Simulation summary

1. TaPtIn (F$\bar{4}$3m): PET-OMat-S (machine-learned potential) atomic volume 20.5 Å^3/atom
2. ordered PbS$_{0.4}$Se$_{0.4}$Te$_{0.2}$ (Cm), point defect In$_{\mathrm{Pb}}$ (next to 3 S and 3 Se), 1 of 15 replaced: vdW-DF2 (remark: doubtful: it includes the strain energy of another functional's geometry) substitutional energy 0.91 eV
3. Hf$_{2}$PdNiSi$_{4}$ (Pm): r2SCAN average DOS within approximately ±0.4 eV of the Fermi level 0.448 states/eV per atom
4. Ti5Se8 (C2/m): GFN1-xTB (tight binding) (remark: doubtful: it relaxed to a cell whose proportions differ from the given one's by over 8%) average DOS within approximately ±0.4 eV of the Fermi level 2.518 states/eV per atom
5. Pb$_{3}$SnSe$_{2}$Te$_{2}$ (P4mm), point defect V$_{\mathrm{Te}}^{0}$ (next to 6 Pb), 32-site supercell: TM (remark: doubtful) cell spin magnetic moment 0.282 μ_B, highest spin magnetic moment among all atomic sites 0.032 μ_B
6. ordered ZnS$_{0.25}$Se$_{0.25}$Te$_{0.5}$ (P$\bar{4}$m2): r2SCAN unit-cell edge length a 4.127 Å, c-axis length 11.59 Å, mass per unit volume 5.280 g/cc, average nearest-neighbour interatomic distance 2.483 Å, average distance between Zn and its 4 nearest neighbours 2.525 Å
7. manganese orthogermanate (Mn$_{2}$GeO$_{4}$), (010)-oriented slab, approx. thickness 14 Å, Zn instead of the outermost Mn: HISS magnetic moment 0.95 μB/atom
8. Mg2Pd4AuBi (R-3m): HSE06 (remark: doubtful: it includes the strain energy of another functional's geometry) E$_{form}$ -0.64 eV atom⁻¹
9. MgZn2S3 (P63mc), neutral Mg interstitial, 36-atom cell: PBEsol calculated widest DOS gap near the Fermi level E$_{F}$ 1.002 eV, calculated energy gap between occupied and unoccupied states 0.700 eV
10. δ-Al$_{3}$Ni$_{2}$: HSE06 (remark: doubtful: it includes the strain energy of another functional's geometry) E$_{form}$ -0.68 eV atom⁻¹ [experimental value: formation enthalpy -282.42 kJ/mol (298 K)]
11. Zr$_{2}$Nb$_{2}$CN$_{3}$ (R3m): PBEsol average DOS within approximately ±0.2 eV of the Fermi level 0.336 states/eV per atom, VRH shear modulus G 172.0 GPa, VRH-averaged elastic modulus E 430.8 GPa, C11 504.9 GPa, C12 164.4 GPa, C13 199.6 GPa
12. CdHg$_{2}$SeTe$_{2}$ (Imm2): PBEsol atomic volume 32.4 Å^3/atom
13. Al$_{2}$SiSe (I$\bar{4}$2d): r2SCAN bulk modulus B 66 GPa
14. MgSn$_{3}$O$_{4}$ (I4mm): LDA (remark: doubtful: differences from other cells or methods may come from unequal k-meshes, smearings or other settings) m$_{h}$* (harmonic average over directions) 0.895 m₀
15. Cd$_{3}$SeTe$_{2}$ (Cm), point defect V$_{\mathrm{Cd}}^{0}$ (site 4 of 6), 36-atom supercell, elemental reference states: r²SCAN+rVV10 (remark: doubtful) formation enthalpy 3.05 eV
16. rhodium (Rh): MEAM (force field) atomic volume 13.7 Å^3/atom [experimental value: volume 13.75 Å³/atom (diffraction)]